compound & symmetry & system & method & remark & result & measured \\
\hline
rock-salt LaAs & Fm-3m & - & PBEsol & - & atomic volume 28.5 Å^3/atom & volume 29.09 Å³/atom (diffraction) \\
HfZr$_4$WN$_6$ & Pm & - & r2SCAN & - & electronic DOS in a window of about ±0.4 eV centered on the Fermi energy 0.325 states/eV per atom & - \\
CaCuP & P63/mmc & -0.5% biaxial strain in the (0001) plane & r2SCAN & - & electronic DOS in a window of about ±0.2 eV centered on the Fermi energy 0.115 states/eV per atom; energy difference ΔE with respect to the unstrained lattice 0.772 meV atom⁻¹; mean in-plane stress (negative in compression) -1.095 GPa & - \\
SiPbN2F2 & Cmmm & - & LDA & - & electronic DOS in a window of about ±0.2 eV centered on the Fermi energy 0.404 states/eV per atom & - \\
Ge$_3$SeTe$_2$ & C2/m & - & PBEsol & - & formation energy from the elements -0.14 eV per atom & - \\
LiPtF6 & R-3 & -0.5% uniaxial strain along [0001] & PBE & - & atomic volume 13.2 Å^3/atom & - \\
tetragonal PbTiO$_3$ & P4mm & +1.5% uniaxial strain along [110] & LDA & - & atomic volume 12.0 Å^3/atom & unstrained PbTiO3 (P4mm): volume 12.62 Å³/atom (298 K, diffraction) \\
ordered Sn$_{0.75}$Ge$_{0.25}$O & C2/m & at 3 GPa & GLLB-SC & doubtful & orientationally averaged effective hole mass (harmonic average) 1.359 m₀ & - \\
K & Im-3m & - & optB88-vdW & - & atomic volume 61.9 Å^3/atom & volume 72.23 Å³/atom (78 K, diffraction) \\
monoclinic InGaO$_3$ & - & -1% uniaxial strain along [010] & PET-OMAD-S (machine-learned potential) & - & atomic volume 12.3 Å^3/atom & unstrained InGaO3 (P63/mmc): volume 11.42 Å³/atom (diffraction) \\
MoSiC$_2$ & P3m1 & +3% uniaxial strain along [0001], other dimensions held & r2SCAN & - & electronic DOS in a window of about ±0.2 eV centered on the Fermi energy 0.277 states/eV per atom; mean carrier speed at the Fermi energy 3.807 10⁵ m/s; energy difference ΔE with respect to the unstrained lattice 14.43 meV atom⁻¹; uniaxial normal stress (compression negative) 12.71 GPa & - \\
YScGaN$_3$ & P3m1 & +2% uniaxial strain along [11-20], other dimensions held & PBEsol & - & orientationally averaged effective hole mass (harmonic average) 0.606 m₀; energy difference ΔE with respect to the unstrained lattice 4.681 meV atom⁻¹; uniaxial normal stress (compression negative) 6.486 GPa & - \\